Computed values

Calculations on Cs2CuAuI6 [I4/mmm] with hybrid DFT (HSE06) yield an average volume per atom of 43.3 Å^3/atom.
Calculations on RuCoPt2Al6 [P3m1] with AM05 yield an average volume per atom of 15.1 Å^3/atom.
Calculations on Sc2STe2 [R-3m] with rev-vdW-DF2 yield an average volume per atom of 25.2 Å^3/atom.
With DFT (r2SCAN), we obtain for Cu2ZnGeS4 [Ama2] an average volume per atom of 18.5 Å^3/atom.
With r2SCAN+D3(BJ), we obtain for CdI2-type ZrTe2 an average volume per atom of 30.7 Å^3/atom.
With DFT (r2SCAN), we obtain for BaSrHg2Sb2 [P-3m1] an average volume per atom of 32.2 Å^3/atom.
Calculations on Sn [R-3m] with rev-vdW-DF2 yield an average volume per atom of 29.4 Å^3/atom. Experiment gives Sn (I41/amd) a volume of 27.06 Å³/atom (298 K, diffraction).
With hybrid DFT (HSE06), we obtain for NaCdI3 [R-3] ((0001)-plane biaxial strain: +2%) an average volume per atom of 38.0 Å^3/atom.
With GFN1-xTB (tight binding), we obtain for TaMo4Se10 [P1] (at 3 gigapascals) an average volume per atom of 18.4 Å^3/atom.
Calculations on Fe3Pt [P2/m] with PET-OMat-S (machine-learned potential) yield an average volume per atom of 13.0 Å^3/atom. Experimentally, Fe3Pt (Pm-3m) has a volume of 12.97 Å³/atom (diffraction).
With hybrid DFT (HSE06), we obtain for BaCuPS4 [I-4] an average volume per atom of 26.8 Å^3/atom.
With DFT (r2SCAN), we obtain for Mg3BN3 [P4/mmm] an average volume per atom of 10.6 Å^3/atom. As measured, Mg3BN3 (P63/mmc) has a volume of 12.46 Å³/atom (diffraction).
With DFT (PBEsol), we obtain for cubic inverse perovskite Ca3GeO (at 1 gigapascals) an average volume per atom of 20.1 Å^3/atom. Experiment gives Ca3GeO (Pm-3m) at ambient pressure a volume of 21.14 Å³/atom (diffraction).
Calculations on Sn3Ge3SeS3Te2 [P1] (P1 ordered phase, 38% dissimilar pairs) with PET-OMAD-S (machine-learned potential) yield an average volume per atom of 24.5 Å^3/atom.
With optB86b-vdW, we obtain for BaIrPb [P4/nmm] (at 8 gigapascals) an average volume per atom of 25.2 Å^3/atom.
Calculations on orthorhombic PbBr2 with hybrid DFT (HSE06) yield an average volume per atom of 33.1 Å^3/atom. Measurements on it find a volume of 30.34 Å³/atom (diffraction).
Calculations on NaUO4 [R-3m] ((0001)-plane biaxial strain: +3.6%) with DFT (r2SCAN) yield an average volume per atom of 13.8 Å^3/atom. As measured, unstrained NaUO4 (R-3m) has a volume of 13.28 Å³/atom (diffraction).
With PET-OMat-S (machine-learned potential), we obtain for W3Cr2 [P4/mmm] an average volume per atom of 14.4 Å^3/atom.
With DFT (r2SCAN), we obtain for LiHfIrSn [F-43m] an average volume per atom of 16.6 Å^3/atom.
With DFT (PBEsol), we obtain for CrPt5 [P4/mmm] ((001)-plane biaxial strain: -1%) an average volume per atom of 14.2 Å^3/atom.
With MACE-MPA-0 (machine-learned potential), we obtain for Rh3Ni5 [I-4m2] an average volume per atom of 12.3 Å^3/atom.
With DFT (r2SCAN), we obtain for Ni4Cu5 [I4/mmm] an average volume per atom of 11.0 Å^3/atom.
Calculations on Fe7Co5PtNi [P4mm] with PET-OMat-S (machine-learned potential) yield an average volume per atom of 11.8 Å^3/atom.
Calculations on C18H10Cl2O2Se2 [P-1] (at 1 GPa) with rVV10 yield an average volume per atom of 10.7 Å^3/atom.
Calculations on LuNi4Ga2Al [R-3m] (-1% biaxial strain in the (10-10) plane) with DFT (r2SCAN) yield an average volume per atom of 13.6 Å^3/atom.
Calculations on Ti5In3 [Cmmm] with r2SCAN+SOC yield an average volume per atom of 18.6 Å^3/atom.
Calculations on Y4AsN2Se [P2/m] with DFT (r2SCAN) yield an average volume per atom of 19.0 Å^3/atom.
Calculations on TiTa2NiAl8 [Fmmm] (Fmmm ordered phase, 100% dissimilar pairs) with PET-OMat-S (machine-learned potential) yield an average volume per atom of 15.6 Å^3/atom.
Calculations on Sb2AsTe [R-3m] with DFT (PBEsol) yield an average volume per atom of 26.9 Å^3/atom.
With PET-MAD-S 1.6 (machine-learned potential), we obtain for Cu4Zn5 [I4/mmm] (remark: doubtful: it relaxed to a cell whose proportions differ from the given one's by over 8%) an average volume per atom of 12.6 Å^3/atom.
Calculations on SrMgAg5 [I-4m2] (+1% biaxial strain in the (001) plane) with hybrid DFT (HSE06) yield an average volume per atom of 21.6 Å^3/atom.
With DFT (r2SCAN), we obtain for TiCo2IrSi5 [P3m1] an average volume per atom of 14.0 Å^3/atom.